Calculations on KVO2(TeO4)·H2O (P21/c) with HSE yield a formation energy per atom of -1.46 eV per atom.

Calculations on the (100) surface plane of tetragonal NaCeMo2O8 (I-4) with r2SCAN+U yield a specific surface energy of 0.86 J/m^2.

With r²SCAN, we obtain for the (100) surface plane of orthorhombic La2B3C2 (Cmmm) a specific surface energy of 1.18 J/m^2.

With harmonic phonons in HSE06 (with PBEsol+U's Born charges), we obtain for monoclinic Ca2V3O8 (C2/m) a ⟨ω_ph⟩ (HSE06) of 381 cm^-1, a vibrational zero-point energy (ZPE) with the HSE06 hybrid functional of 70.9 meV per atom, a wavenumber of the softest cell-doubling phonon with the HSE06 hybrid functional (negative when imaginary) of 71 cm^-1, a highest HSE06 phonon frequency of 799 cm^-1, a HSE06-calculated single-axis √⟨u²⟩ of O at T = 0 K of 0.0551 Å and a HSE06 mean force constant of O of 220 N/m.

Calculations on tetragonal ordered PtSe0.25S0.75 (P-4m2) with r²SCAN yield a crystallographic density D_x of 10.24 g/cm3, a formation energy ΔE_cp relative to the most competing phases of 14 meV per atom and an E_coh per atom of 4.76 eV per atom.

Calculations on orthorhombic Au3PTe2S2 (Pmn21) (no spin) with r²SCAN yield a calculated bandgap energy of 0.29 eV.

Calculations on Ca3Au2Bi2 (Cmmm) with r2SCAN+rVV10 yield a G of 20 GPa and a Young's modulus E of 53 GPa.

With Boltzmann equation in r2SCAN, we obtain for rhombohedral MnTi3Se6 (R-3) (remark: without scattering by electrons or spins) an anisotropy factor κ_lat(max)/κ_lat(min) at room temperature from the BTE with the r2SCAN meta-GGA of 2.03, a minimum principal component of κ_ph(300 K) from the BTE at the r²SCAN level of 1.53 W/mK and a BTE-calculated mean phonon thermal conductivity κ_ph at room temperature using the r²SCAN functional of 2.59 W/mK.

With HSE, we obtain for defect chalcopyrite HgIn2Te4 (I-4) a calculated bandgap energy of 1.29 eV. Experiment gives HgIn2Te4 (I-4) a band gap of 0.86 eV.

Calculations on monoclinic Ca3Al2P4 (C2/c) with strained cells' levels (r2SCAN, without spin-orbit coupling) yield a conduction-band deformation potential of 3.1 eV.

With r²SCAN, we obtain for the (101) surface of Hf4GaSi (P4/mcc) a specific surface energy of 2.14 J/m^2.

Calculations on ScPtGe (Pnma) with the Boltzmann equation for a metal (r2SCAN, scaled by Ziman's formula, with PBEsol's spin-orbit correction) yield an electron-phonon resistivity at 77 K in the Ziman approximation of 6.81 μΩ·cm.